DFT results

DFT-PBE run on Be (P6_3/mmc), ε_biax = +1.6% in the (0001) plane finished: DOS near EF (about ±0.2 eV) = 0.069 states/eV per atom
PET-OMAD-S (machine-learned potential) run on In2AlAs3 (P3m1) finished: elastic stiffness coefficient c44 = 23.54 GPa, ν_VRH = 0.293, hardness (Vickers, empirical estimate) = 4.119 GPa, isotropic aggregate VP = 4.300 km/s, aggregate shear-wave velocity VS = 2.325 km/s, ΘD (elastic) = 259.5 K
DFT-PBE run on Ba2BiSbS6 (C2/m), +3% strain applied along the [100] axis finished: longest Bi–neighbour distance in the first coordination sphere = 2.812 angstrom, average transverse strain = -1.046 %
DFT-PBE run on Cd2HgS2Se (P3m1), at p = 0.5 GPa finished: unit cell dimension a = 4.262 angstrom, lattice constant c = 20.87 angstrom, calculated density = 5.751 g cm⁻³, mean nearest-neighbour distance = 2.598 angstrom, shortest Se–neighbor distance in the first coordination shell = 2.645 angstrom, longest Se–neighbour distance in the first coordination sphere = 2.682 angstrom
PBE+D3 run on InGaTe2, two-dimensional structure (remark: doubtful) finished: ionization potential = 5.41 eV
DFT-PBE run on MnFeNi2 (Pmmm), +1% biaxial strain in the (100) plane finished: unit cell dimension a = 2.607 angstrom, cell parameter along the b axis = 3.466 angstrom, lattice constant c = 5.309 angstrom, calculated density = 7.899 g cm⁻³, mean nearest-neighbour distance = 2.535 angstrom, shortest Mn–neighbor distance in the first coordination shell = 2.556 angstrom
DFT-PBEsol run on RuCoAl2 (I4/mmm), +1% uniaxial strain along [100] finished: E_strained − E_unstrained = 1.118 meV atom⁻¹, stress along the uniaxial loading direction (positive for tension) = 3.063 GPa
Stillinger-Weber (force field) run on Zn4SSe2Te (Pm) finished: GH = 34.33 GPa, isotropic Young's modulus in the Voigt–Reuss–Hill (VRH) scheme = 90.10 GPa
DFT (LDA) run on La2Ni2GaAs (Imm2) finished: DOS near EF (about ±0.2 eV) = 0.630 states/eV per atom
MACE-MPA-0 (machine-learned potential) run on PbZn2SeTe2 (Cm) finished: average volume per atom = 32.0 Å3/atom
hybrid DFT (HSE06) run on SnCdSe2, two-dimensional structure, constrained to the SnGeSe2 lattice (remark: doubtful: the step to a band edge, which was taken from another method's bands, may not hold here) finished: electron affinity χ = 3.96 eV
r²SCAN+D3(BJ)-ATM run on Ga2Al2PAs3 (P-4m2) finished: one-third of the trace of the high-frequency dielectric tensor = 9.353, long-wavelength index of refraction (isotropic average) = 3.058
DFT-PBEsol run on HfZrO4, two-dimensional structure, uniaxially strained in-plane by +2%, normal to a shortest lattice vector (remark: without LO-TO splitting) finished: highest phonon wavenumber at q = 0 (without LO–TO splitting) = 631 1/cm
PET-OMat-S (machine-learned potential) run on Mg2Zn2S3Se (P3m1) finished: heat of formation = -1.05 eV atom⁻¹
MACE-MPA-0 (machine-learned potential) run on Lu4CoSn8 (Pmm2), ε_biax = +0.5% in the (001) plane finished: E_strained − E_unstrained = 0.348 meV atom⁻¹, mean in-plane normal stress in the tension-positive convention = 0.465 GPa
DFT-PBEsol run on CoSn2 (I4/mcm), ε_biax = +1.5% in the (001) plane finished: average volume per atom = 18.1 Å3/atom [observed: unstrained CoSn2 (I4/mcm): volume 18.42 Å³/atom (diffraction)]
DFT-PBE run on Ba2ZrPbO6 (Fm-3m), ε_biax = -3% in the (001) plane finished: calculated density = 7.379 g cm⁻³, mean nearest-neighbour distance = 2.245 angstrom, shortest O–neighbor distance in the first coordination shell = 2.042 angstrom, longest O–neighbour distance in the first coordination sphere = 2.242 angstrom, strain perpendicular to the (001) plane = 2.105 %
LDA (VWN) run on Sc5Ge3 (P6_3/mcm) finished: DOS near EF (about ±0.4 eV) = 0.701 states/eV per atom
DFT-PBE run on CsScCl3 (P63/mmc), on the lattice of CsTiCl3 finished: calculated band-gap energy = 0.00 eV
HSE06@PBE run on tetragonal HfO2, ε_biax = -1.5% in the (001) plane finished: calculated band-gap energy = 6.44 eV [observed: unstrained HfO2 (amorphous): band gap 5.7 eV (electron energy loss spectroscopy)]
DFT (r2SCAN) run on AgNiPbO4 (Imma) finished: magnetization M = 0.14 Bohr magnetons per atom
DFT-PBEsol run on TiPTe3, two-dimensional structure finished: mean nearest-neighbour distance = 2.509 angstrom, distance between the outermost atomic planes = 3.521 angstrom, unit cell dimension a = 6.740 angstrom, d_avg (Te site to first-shell neighbours) = 2.513 angstrom
DFT-PBE run on Ga3NPAs (P3m1) finished: DOS near EF (about ±0.2 eV) = 0.096 states/eV per atom
r²SCAN+SOC run on Bi2SbAsSe3Te3, two-dimensional structure, in-plane εxx = εyy = +2% finished: calculated minimum direct band gap = 0.747 eV